DFT results

LAK gives the (001) surface plane of Hf$_{2}$N$_{2}$O (C2/c, no. 15) (4.8-Å-thick slab) (remark: doubtful: it includes the strain energy of another functional's geometry) a surface formation energy of 2.21 J/m².
r2SCAN predicts that the (100) surface plane of LaPd$_{2}$Sb$_{2}$ (P4/nmm, no. 129) (4.7-Å-thick slab) has a workfunction of 4.39 eV.
PBE predicts that O substituting for N in Ta2CN (P3m1) (under -3% of biaxial strain in the (0001) plane, 11.1% O) has an a-axis length of 3.166 angstrom, a c of 6.085 angstrom, an average distance from the impurity site to the 4 nearest atoms of 2.144 angstrom and a ΔV/V (per-atom volumes) of 0.247 %.
PET-OMAD-S (machine-learned potential) gives Sc$_{6}$Al$_{3}$GaN$_{10}$ (Amm2, no. 38) a volume of 10.3 Å^3/atom.
r2SCAN gives Si replacing Ga (site 1 of 2) in GaAl$_{3}$N$_{4}$ (Cm, no. 8) (1-in-4 replacement) a substitution energy E$_{sub}$ of 1.50 eV.
r2SCAN gives a neutral Se vacancy in Zn$_{4}$S$_{3}$Se (Amm2, no. 38) (pure-element reservoirs, 48-atom supercell) a defect formation energy of 3.61 eV.
PBEsol gives NbSi$_{2}$C$_{3}$ (P3m1, no. 156) a C33 of 424.3 GPa and a C44 of 3.01 GPa.
PBE gives In substituting for Al (site 4 of 4) in MgZnAl4O8 (P1) (1 in 8) a substitution energy E$_{sub}$ of 3.14 eV.
MACE-MPA-0 (machine-learned potential) gives neutral antisite Te on the S sublattice in HfSTe (P$\bar{6}$m2, no. 187) (pure-element reservoirs, 24-atom supercell) (remark: doubtful: it includes the strain energy of another functional's geometry) a defect formation energy of 1.01 eV.
PBEsol gives the (10$\bar{1}$0) surface plane of Cu$_{2}$GaAlO$_{4}$ (P$\bar{3}$m1, no. 164) (7.6-Å-thick slab) a surface formation energy of 0.91 J/m².
PBE predicts that the (100) surface plane of tetragonal rutile SnO$_{2}$ (12.1-Å-thick slab) has an IP of 7.98 eV. Experimentally, SnO2 (rutile, P42/mnm) has an ionisation energy of 8.5 eV.
PBEsol predicts that the (100) surface of MgZn2SeTe2 (Imm2) (4.3 Å film) has an IP of 5.60 eV.
PBE predicts that the (11-20) surface of Y2PtPdBi2 (R3m) (4.7 Å film) (remark: doubtful: it includes the strain energy of another functional's geometry) has a surface formation energy of 0.99 J/m².
PBEsol predicts that the (001) surface of C11b NbSi2 (I4/mmm) (4.1 Å film) has an electronic DOS in a window of about ±0.2 eV centered on the Fermi energy of 0.766 states/eV per atom.
PBE predicts that a nanosheet of PbSb$_{2}$Te$_{4}$ has an IP of 5.17 eV.
PBE predicts that TiNbCoRu (Imma, no. 74) has a magnetic moment per atom of 0.38 Bohr magnetons per atom.
HSE06@PBE gives the (11$\bar{2}$0) surface plane of CdZnO$_{2}$ (P3m1, no. 156) (6.9-Å-thick slab) an electron affinity (EA) of 4.91 eV.
PBEsol gives the (001) surface plane of CaCl2-type CaBr$_{2}$ (Pnnm, no. 58) (4.3-Å-thick slab) a computed band-gap energy of 4.83 eV.
PBE predicts that the (11-20) surface of GaAlN2 (P3m1) (4.8 Å film) has a computed band-gap energy of 1.53 eV.
HSE06+D3(BJ) predicts that O replacing F (1-fold site) in SnF$_{4}$ (I4/mmm, no. 139) (doped with 5% oxygen and biaxially strained by +0.8% in the (001) plane) (remark: doubtful: differences from other cells or methods may come from unequal k-meshes, smearings or other settings) has a largest local spin magnetic moment μ$_{spin}$ of 0.783 μB.
PBEsol gives a neutral Zn vacancy (site 3 of 4) in MgCdZn$_{4}$O$_{6}$ (P3m1, no. 156) (36-site supercell) (remark: doubtful: the moment doesn't fit the electron count, so bands are partly filled on this k-mesh) a total spin moment per cell of 0.932 μB and a largest local spin magnetic moment μ$_{spin}$ of 0.188 μB.
PBEsol predicts that the (010) surface plane of PdPt$_{2}$Co$_{3}$O$_{6}$ (C2/m, no. 12) (12.7-Å-thick slab) has an electronic DOS in a window of about ±0.2 eV centered on the Fermi energy of 0.383 states/eV per atom, a spin polarisation in the vicinity of the Fermi level of -23.86 % and a largest local spin magnetic moment μ$_{spin}$ of 1.514 μB.
HSE06@PBE gives neutral antisite W on the Mo sublattice (site 1 of 3) in WMo$_{3}$Se$_{6}$Te$_{2}$ (P3m1, no. 156) (36-site supercell) a computed largest gap near E$_{F}$ of 0.859 eV and a computed energy separation between the highest filled and lowest empty states of 0.859 eV.
PBEsol gives the (10$\bar{1}$0) surface plane of Sc$_{2}$InGaO$_{6}$ (P$\bar{3}$m1, no. 164) (11.7-Å-thick slab) an electron affinity (EA) of 3.40 eV.